{"compound": "TaNbAsP", "space_group": "Imm2", "system": "-3% uniaxial strain along [100]", "method": "DFT (PBEsol)", "theoretical band gap [eV]": 0.00}
{"compound": "kalsilite (KAlSiO4)", "space_group": "P63", "system": "(0001) biaxial strain, ε = +2%", "method": "GLLB-SC", "theoretical band gap [eV]": 8.47}
{"compound": "Cs2Mg2SbBi", "space_group": "P4mm", "method": "HSE06@PBE", "theoretical band gap [eV]": 1.24}
{"compound": "rock-salt KF", "system": "in the unit cell of TlF", "method": "PBE+SOC", "theoretical band gap [eV]": 5.67, "measured": "unstrained KF (Fm-3m): band gap 10.8 eV"}
{"compound": "SnGe9Si6", "space_group": "P3m1", "system": "[0001] axis strained uniaxially by +1%", "method": "HSE06 hybrid DFT", "theoretical band gap [eV]": 0.27}
{"compound": "ScAgSe2", "space_group": "P212121", "method": "DFT-LDA", "theoretical band gap [eV]": 0.70}
{"compound": "alpha-BeCl2", "space_group": "Ibam", "method": "rev-vdW-DF2", "theoretical band gap [eV]": 6.34}
{"compound": "SnSe2", "system": "nanosheet", "method": "DFT (PBEsol)", "theoretical band gap [eV]": 0.73}
{"compound": "CoCuAl5", "space_group": "Cm", "system": "+1% equibiaxial strain in (010), other strain components zero", "method": "DFT-LDA", "theoretical band gap [eV]": 0.00}
{"compound": "HfTi4Se10", "space_group": "P-3m1", "system": "-3.6% equibiaxial strain in (0001), other strain components zero", "method": "DFT-LDA", "theoretical band gap [eV]": 0.00}
{"compound": "InAlO3", "space_group": "R32", "system": "in the unit cell of GaAlO3", "method": "DFT (PBE)", "theoretical band gap [eV]": 3.77}
{"compound": "CuIn", "space_group": "P4/mmm", "method": "DFT-LDA", "theoretical band gap [eV]": 0.00}